| Formula | Symmetry | Case | Functional | Remark | Highest-frequency Γ mode without LO–TO splitting [1/cm] | measured |
|---|---|---|---|---|---|---|
| ordered HgS₀.₄Se₀.₂Te₀.₄ | C2/m, no. 12 | on the lattice of Sn5S2SeTe2 | DFT-r2SCAN | without LO-TO splitting | 211 | - |
| monoclinic NiP₂ | C2/c, no. 15 | +1.5% biaxial strain in the (010) plane | GAM | without LO-TO splitting | 471 | - |
| orthorhombic PtGe | - | +3% biaxial strain in the (001) plane, other dimensions held | PET-OMat-S (machine-learned potential) | without LO-TO splitting | 220 | - |
| monoclinic MgWO₄ | - | -2% biaxial strain in the (001) plane | DFT-PBEsol | without LO-TO splitting | 921 | unstrained MgWO4 (wolframite, P2/c): highest zone-centre phonon 916.8 cm⁻¹ (single crystal, Raman scattering) |
| SnPtS₂Se₂ | P3̄m1, no. 164 | - | rVV10 | without LO-TO splitting | 302 | - |
| Nb₆VAl intermetallic | Cmmm, no. 65 | - | PET-MAD-S 1.6 (machine-learned potential) | without LO-TO splitting | 331 | - |
| Pd₅Sn intermetallic | C2/m, no. 12 | +3% biaxial strain in the (010) plane, other dimensions held | DFT-PBEsol | without LO-TO splitting | 183 | - |
| BaCuIn₃ intermetallic | I4̄m2, no. 119 | - | DFT-PBEsol | without LO-TO splitting | 168 | - |
| TiGe | Pnma | - | DFT-HSE06 | without LO-TO splitting | 314 | - |
| ordered Sr₀.₅Ca₀.₅La₂InN | I4/mmm, no. 139 | +1.2% uniaxial strain along [110] | DFT-PBEsol | without LO-TO splitting | 369 | - |
| ordered PbGeSe₀.₅S₀.₅Te | Pm, no. 6 | - | DFT-HSE06 | doubtful: the cells may differ in a second way, such as a distortion that only some of them made, so their differences needn't come from the stated change; without LO-TO splitting | 250 | - |
| ZrW3Ge2 | I4mm | - | DFT-PBEsol | without LO-TO splitting | 276 | - |
| tungsten germanide WGe₂ | I4/mmm, no. 139 | +1% uniaxial strain along [110] | DFT-PBEsol | without LO-TO splitting | 269 | - |
| Cr₂Mn intermetallic | Cmcm, no. 63 | +1.6% biaxial strain in the (010) plane | DFT-r2SCAN | without LO-TO splitting | 329 | - |
| LaYCo intermetallic | Immm, no. 71 | at 4 GPa | DFT-PBEsol | without LO-TO splitting | 202 | - |
| ordered CdSn₀.₅Si₀.₅Bi₂ | I4̄2m, no. 121 | - | DFT-r2SCAN | without LO-TO splitting | 296 | - |
| bcc SF₆ | - | at 8 GPa | rVV10 | without LO-TO splitting | 836 | - |
| ordered Rb₀.₅K₀.₅MgSb | P4mm, no. 99 | - | DFT-PBEsol | without LO-TO splitting | 263 | - |
| magnesium tin telluride MgSn₅Te₆ | C2/m, no. 12 | - | DFT-PBEsol | without LO-TO splitting | 167 | - |
| zirconium tin oxide ZrSnO₄ | P2₁/c, no. 14 | - | PET-OMAD-S (machine-learned potential) | without LO-TO splitting | 733 | - |
| barium lutetium oxide Ba₃Lu₄O₉ | R32, no. 155 | +2% biaxial strain in the (0001) plane, other dimensions held | DFT-r2SCAN | without LO-TO splitting | 657 | - |
| calcium lead sulfide Ca₂PbS₃ | P3̄m1, no. 164 | - | DFT-PBEsol | without LO-TO splitting | 299 | - |
| cubic WO₃ | - | +3.6% biaxial strain in the (111) plane | SevenNet-l3i5 (machine-learned potential) | without LO-TO splitting | 576 | - |
| Sc2ZrN3 | Immm | -1% uniaxial strain along [010] | HSE12s | without LO-TO splitting | 570 | - |